rhombohedral SiO2 in R-3c; r2SCAN meta-GGA; formation energy: -2.98 eV per atom [experiment: SiO2 (P3121): formation enthalpy = -910.9 kJ/mol (298 K, Kubaschewski thermochemical tables)]
tetragonal CdZnSb3As in P4_1; r2SCANh; formation energy: -0.11 eV per atom
ilmenite CdTiO3 in R-3; r2SCANh; formation energy: -2.57 eV per atom [experiment: formation enthalpy = -1186.6 kJ/mol (hexagonal, 298 K)]
monoclinic Ti2O3 in C2/c; r2SCAN+U; formation energy: -3.13 eV per atom [experiment: Ti2O3 (β, R-3c): formation enthalpy = -1520.9 kJ/mol (298 K)]
cubic Co2AlRh3S8 in P4_332; r2SCAN+rVV10; formation energy: -0.74 eV per atom
Zn2Sc2O5 in R3m; r2SCAN meta-GGA; formation energy: -2.77 eV per atom
trigonal Li3Mg2ZnAs3 in P3m1; r2SCAN meta-GGA; formation energy: -0.80 eV per atom
rhombohedral ScV2MoC3H in R3m; r2SCAN meta-GGA; formation energy: -0.47 eV per atom
hexagonal Hf2TiWAl3 in P6mm; r2SCAN meta-GGA; formation energy: -0.38 eV per atom
tetragonal ZnGa2SnAs4 in I-42m; HSE06 hybrid DFT; formation energy: -0.35 eV per atom
cubic NiBe2 in Fd-3m; DFT (PBEsol); formation energy: -0.32 eV per atom
tetragonal Tm5Mg2S8 in I4/mmm; r2SCAN meta-GGA; formation energy: -2.10 eV per atom
orthorhombic Zn2TiSnN4 in Pmn2_1; r2SCAN meta-GGA; formation energy: -0.56 eV per atom
monoclinic YScBr4Cl2 in C2/m; r2SCAN+rVV10; formation energy: -2.20 eV per atom
triclinic GeSb4SiO7(BO3)2 in P1; HSE06 hybrid DFT; formation energy: -1.81 eV per atom
GeNbOI2Cl2F in P1; r2SCAN+D4; formation energy: -1.48 eV per atom
trigonal TlSb2O6 in P-31m; r2SCAN+rVV10; formation energy: -1.40 eV per atom
Ca2Ir3In in R-3m; r2SCAN meta-GGA; formation energy: -0.45 eV per atom
tetragonal Li5CoN4 in P4/m; r2SCAN meta-GGA; formation energy: -0.28 eV per atom
tetragonal TlAlTe2 in I4/mcm; r2SCAN meta-GGA; formation energy: -0.57 eV per atom
RbK2CoV2O8 in P-3m1, no spin; r2SCAN+rVV10; formation energy: -2.30 eV per atom
orthorhombic RaHg2Te3 in Cmcm; r2SCAN+D4; formation energy: -0.70 eV per atom
monoclinic Li3LuAt6 in C2/m; r2SCAN+rVV10; formation energy: -1.18 eV per atom
rhombohedral Cs4ICl in R-3m; vdW-DF3-opt2; formation energy: -1.19 eV per atom
NiPtS2Cl2 in R-3m; r2SCAN+rVV10; formation energy: -0.78 eV per atom
trigonal Li2MgSe2 in P-3m1; r2SCAN+rVV10; formation energy: -1.42 eV per atom
triclinic Zn7Al2O14H14Br6F4 in P-1; r2SCAN+rVV10; formation energy: -1.54 eV per atom
cubic Na3BiSe3 in I-43m; r2SCAN+rVV10; formation energy: -0.95 eV per atom
hexagonal Hf3Ti2B8Sb in P-6m2; r2SCAN meta-GGA; formation energy: -0.94 eV per atom
orthorhombic NbGaSi in Fdd2; r2SCAN+D4; formation energy: -0.41 eV per atom
monoclinic PrFeO4 in P2_1/c; r2SCANh; formation energy: -2.21 eV per atom
orthorhombic Ru2Ge in Pnma; r2SCAN meta-GGA; formation energy: -0.08 eV per atom